{"compound": "Ag₂SiTe₃(100) surface", "space_group": "Imm2", "method": "r²SCAN+rVV10", "ionization potential [eV]": 5.06}
{"compound": "chromium rhodium carbide Cr₂Rh₂C", "space_group": "R3̄m", "system": "(0001) surface plane", "method": "r2SCAN", "work function [eV]": 4.69}
{"compound": "Hf-Nb-Rh compound Hf₂Nb₂Rh", "space_group": "I4/mmm", "method": "r2SCAN", "resistivity times mean free path [10⁻¹⁶ Ω m²]": 9.2, "resistivity times mean free path, along the best axis [10⁻¹⁶ Ω m²]": 7.1, "resistivity times mean free path, along the worst axis [10⁻¹⁶ Ω m²]": 22.7, "spin polarisation of the current, negative for the minority spin [%]": 0.00}
{"compound": "lithium copper aluminum telluride LiCuAl₂Te₄", "space_group": "I4̄", "system": "neutral vacancy on the copper sublattice, copper-rich environment", "method": "r²SCAN+rVV10", "defect formation energy [eV]": 0.56}
{"compound": "Sr4Sn2Se9", "space_group": "Pbam", "method": "HSE06", "calculated band gap [eV]": 1.58}
{"compound": "magnesium cobalt vanadium oxide Mg₃CoV₁₆O₃₆", "space_group": "I4", "method": "r²SCAN+U", "net moment [μB per atom]": 0.00}
{"compound": "Mn2Fe3Ge", "space_group": "I41/amd", "system": "(116) surface", "method": "r2SCAN", "surface energy [J/m²]": 1.76}
{"compound": "Sc2Zr8O19", "space_group": "P-4m2", "method": "HSE06", "calculated least direct gap [eV]": 4.26}
{"compound": "α-B₂CuO₆Sr₂", "method": "r2SCAN", "bulk modulus [GPa]": 86}
{"compound": "La12Bi3TaO28", "space_group": "C2/m", "method": "r²SCANh", "net moment [μB per atom]": 0.00}
{"compound": "tetradymite-type Sb2Te2Se", "space_group": "R-3m", "method": "derived from HSE06, and from the study of doping limits (r²SCAN+rVV10, against HSE06's band edges)", "span between the two doping limits [eV]": 0.87}
{"compound": "copper cadmium gallium telluride CuCd₂GaTe₄", "space_group": "I4̄2m", "method": "r²SCAN+rVV10, without spin-orbit coupling, at 300 K", "density-of-states mass of the electrons [mₑ]": 0.09, "density-of-states mass of the holes [mₑ]": 1.52}
{"compound": "Fe-Co compound Fe₃Co₄", "space_group": "I4/mmm", "system": "(001) surface plane", "method": "r2SCAN", "surface energy [J/m²]": 2.79}
{"compound": "titanium gallium germanide Ti₁₂Ga₃Ge", "space_group": "Pmmm", "method": "r2SCAN", "shear modulus [GPa]": 67, "Young's modulus [GPa]": 170}
{"compound": "Ti-W compound TiW₃", "space_group": "Immm", "method": "RPBE", "remark": "−1.04 eV on another face", "adsorption energy of H by RPBE [eV]": -0.75}
{"compound": "Ba3Cr2S6", "space_group": "R-3c", "method": "r2SCAN", "volume [Å³ per atom]": 23.8}
{"compound": "Ni-Ga compound Ni₁₃Ga₉", "space_group": "C2/m", "method": "r2SCAN", "density [g/cm³]": 8.78, "energy above competing phases [meV/atom]": -5, "cohesive energy [eV/atom]": 4.29, "states at Fermi level [per eV per atom]": 0.45}
{"compound": "potassium copper vanadium selenide KCu₂VSe₄", "space_group": "Ama2", "method": "HSE06", "calculated least direct gap [eV]": 1.75, "calculated band gap with spin-orbit coupling [eV]": 1.70}
{"compound": "hafnium carbide Hf₆C", "space_group": "P3̄1m", "method": "r2SCAN", "shear modulus [GPa]": 76, "Young's modulus [GPa]": 189}
{"compound": "iridium boride Ir₃B₂", "space_group": "Fdd2", "system": "Al at infinite dilution", "method": "r2SCAN", "heat of solution of Al [eV]": -0.76, "heat of solution of Al at saturation [eV]": 1.32, "change of volume by one atom of Al [Å³]": -0.1}
{"compound": "scandium tin oxide Sc₂Sn₂O₇", "space_group": "Pmmn", "method": "HSE06", "calculated least direct gap [eV]": 2.88}
{"compound": "stannite Cu2CdSnS4", "space_group": "I-42m", "system": "face: (1 0 1)", "method": "r²SCAN+rVV10, with faces that a learned potential relaxed and DFT didn't", "formation energy of a 5 nm particle, from slabs that a learned potential relaxed and DFT didn't [eV per atom]": -0.420}
{"compound": "C₂ClY₄", "space_group": "R3̄m", "method": "rev-vdW-DF2", "volume [Å³ per atom]": 20.7}
{"compound": "Cd₂P₂Se₆", "space_group": "C2/m", "method": "HSE06", "calculated least direct gap [eV]": 2.49, "calculated band gap with spin-orbit coupling [eV]": 2.05, "observed": "Cd2P2Se6 (R-3): band gap 2.29 eV"}